Calculations on orthorhombic TiPt4Al intermetallic (Cmmm, orthorhombic) with r2SCAN+SOC yield a volume of 15.0 Å³/atom.
With r2SCAN-L, we obtain for rhombohedral ordered HgSe0.8Te0.2 (R3m, rhombohedral) a volume of 31.6 Å³/atom.
Calculations on cubic magnesium scandium niobium oxide Mg2ScNbO6 (Fm-3m, cubic) with r2SCAN yield a volume of 12.5 Å³/atom.
With r2SCAN, we obtain for orthorhombic lanthanum indium oxide (-2.25% uniaxial strain parallel to [100]) a volume of 14.0 Å³/atom. Measurements on unstrained LaInO3 (Pnma) find a volume of 13.97 Å³/atom (295 K, diffraction).
Calculations on Ag3Te2 (P-3m1) with PBEsol+D3(BJ) yield a volume of 22.3 Å³/atom.
Calculations on CuVO3 (Cmcm) with PET-OMat-S (machine-learned potential) yield a volume of 14.4 Å³/atom.
Calculations on L21 TiRu2Sn with SevenNet-l3i5 (machine-learned potential) yield a volume of 15.7 Å³/atom.
Calculations on tetragonal ordered BeSe0.75S0.25 (I4mm, tetragonal) with rVV10 yield a volume of 18.2 Å³/atom.
With PBEsol, we obtain for orthorhombic BaFe2PAs (Fmm2, orthorhombic) a volume of 18.0 Å³/atom.
Calculations on orthorhombic silver antimonide Ag3Sb (Pmmn, orthorhombic) (ε_biax = +0.75% in the (010) plane) with r2SCAN yield a volume of 19.6 Å³/atom. In the lab, unstrained Ag3Sb (Pmmn) shows a volume of 19.03 Å³/atom (diffraction).
With PBEsol, we obtain for rhombohedral strontium telluride Sr4Te3 (R-3m, rhombohedral) (at 0.5 gigapascals) a volume of 38.8 Å³/atom.
With PBEsol, we obtain for tetragonal calcium lead telluride Ca4PbTe5 (I4/mmm, tetragonal) (at 0.5 gigapascals) a volume of 31.4 Å³/atom.
Calculations on orthorhombic hafnium tungsten silicide HfWSi (Pnma, orthorhombic) with SG4 yield a volume of 16.2 Å³/atom.
With r2SCAN, we obtain for orthorhombic Al3Ni2 intermetallic (Cmmm, orthorhombic) a volume of 13.5 Å³/atom.
With MEAM (force field), we obtain for hexagonal PdCu3 intermetallic (P63/mmc, hexagonal) a volume of 12.0 Å³/atom. As measured, PdCu3 (P4/mmm) has a volume of 12.50 Å³/atom (diffraction).
Calculations on cubic W6RhNi intermetallic (Pm-3, cubic) with PBEsol yield a volume of 14.9 Å³/atom.
Calculations on tetragonal beryllium mercury sulfide BeHg3S4 (I-42m, tetragonal) with HISS yield a volume of 22.0 Å³/atom.
With PBEsol, we obtain for zinc metasilicate ilmenite a volume of 9.0 Å³/atom. Experimentally, ZnSiO3 (C2/c) has a volume of 11.05 Å³/atom (diffraction).
With HSE06, we obtain for cubic cesium strontium cadmium chloride Cs2SrCdCl6 (Fm-3m, cubic) (ε_biax = +0.8% in the (110) plane) a volume of 33.3 Å³/atom.
With PBEsol, we obtain for orthorhombic Ba2Rh2Zn intermetallic (Immm, orthorhombic) a volume of 23.4 Å³/atom.
With AM05, we obtain for rhombohedral zinc scandium sulfide ZnScS2 (R-3m, rhombohedral) a volume of 17.0 Å³/atom.
With MACE-MPA-0 (machine-learned potential), we obtain for WRu2 (P-1) (remark: doubtful) a volume of 14.8 Å³/atom.
Calculations on orthorhombic VPd3Au2 intermetallic (Cmmm, orthorhombic) with SevenNet-l3i5 (machine-learned potential) (remark: not the ground state) yield a volume of 16.1 Å³/atom.
Calculations on tetragonal AlB4N5 (I-4m2, tetragonal) (+2% uniaxial strain parallel to [110]) with r2SCAN yield a volume of 6.8 Å³/atom.